First-principles data

r2SCAN meta-GGA predicts that an In$_{Al}$ center in YGaAl$_{2}$ (P4/mmm, tetragonal) (1 in 16) has a unit-cell parameter a of 4.236 Å, a unit cell dimension c of 4.302 Å, an average of the 12 shortest interatomic distances from the doping site of 3.076 Å and a change in cell volume per atom of 1.495 %.

r2SCAN meta-GGA gives SbFeO$_{2}$F$_{2}$ (C2/c, monoclinic) a unit-cell parameter a of 11.89 Å, a cell parameter along the b axis of 4.984 Å and a unit cell dimension c of 5.509 Å. In the lab, it shows a = 11.913, b = 4.96, c = 5.5 Å (single crystal, 293 K, single-crystal X-ray diffraction, on the paper's own axes).

r2SCAN meta-GGA predicts that a Pd$_{Au}$ center (next to 5 Au, 1 Cu and 5 In) in Au$_{6}$CuIn$_{3}$ (R$\bar{3}$, rhombohedral) (1 in 24) has a unit-cell parameter a of 11.89 Å, a unit cell dimension c of 9.215 Å, an average of the 11 shortest interatomic distances from the doping site of 2.883 Å and a change in cell volume per atom of -0.529 %.

r2SCAN+D3(BJ) gives a P$_{Te}$ center (site 3 of 3) in HfPt$_{2}$Se$_{3}$Te$_{3}$ (Cm, monoclinic) (1 in 12) a unit-cell parameter a of 19.30 Å, a cell parameter along the b axis of 3.834 Å, a unit cell dimension c of 6.047 Å, an average of the 3 shortest interatomic distances from the doping site of 2.395 Å and a change in cell volume per atom of -2.075 %.

r2SCAN meta-GGA gives Cd substituting for Au (11-fold site) in Au2Zn3Sn2 (P63/mmc) (1 in 12) a unit-cell parameter a of 4.509 Å, a unit cell dimension c of 15.89 Å, an average of the 11 shortest interatomic distances from the doping site of 2.846 Å and a change in cell volume per atom of 0.916 %.

r2SCAN meta-GGA predicts that Pd$_{7}$GaAs$_{2}$ (I4/mmm, tetragonal) has a unit-cell parameter a of 3.967 Å, a unit cell dimension c of 20.17 Å, a ρ$_{calc}$ of 10.09 g/cc, a mean nearest-neighbour distance of 2.557 Å and a closest atom–atom distance of 2.488 Å.

HSE06 hybrid DFT gives an As$_{V}$ center in B-V$_{2}$O$_{5}$ (1 in 8) a unit-cell parameter a of 11.84 Å, a cell parameter along the b axis of 4.652 Å, a unit cell dimension c of 5.279 Å, an average of the 3 shortest interatomic distances from the doping site of 1.783 Å and a change in cell volume per atom of -1.180 %.

r2SCAN meta-GGA predicts that an Ag$_{Fe}$ center in L12 FePd$_{3}$ (1 in 8) has a unit-cell parameter a of 3.871 Å, an average of the 12 shortest interatomic distances from the doping site of 2.793 Å and a change in cell volume per atom of 0.831 %.

r2SCAN+D3(BJ) gives Se substituting for Br in Sr2TeBr2 (P-3m1) (1 in 12) a unit-cell parameter a of 4.855 Å, a unit cell dimension c of 8.590 Å, an average of the 3 shortest interatomic distances from the doping site of 2.999 Å and a change in cell volume per atom of -0.150 %.

r2SCAN meta-GGA predicts that a W$_{Ti}$ center in HfTiTaPd (P4mm, tetragonal) (1 in 8) has a unit-cell parameter a of 3.250 Å, a unit cell dimension c of 6.672 Å, an average of the 8 shortest interatomic distances from the doping site of 2.792 Å and a change in cell volume per atom of -0.131 %.

r2SCAN meta-GGA gives KMg$_{4}$Bi$_{3}$ (P4/mmm, tetragonal) a unit-cell parameter a of 4.777 Å and a unit cell dimension c of 11.29 Å.

DFT (PBEsol) gives a film with its surfaces parallel to the (11$\bar{2}$0) planes of TbB$_{2}$ (about 8 Å thick) a unit-cell parameter a of 3.816 Å, a cell parameter along the b axis of 5.573 Å, a mean nearest-neighbour distance of 2.021 Å and a distance between the outermost atomic planes of 6.748 Å.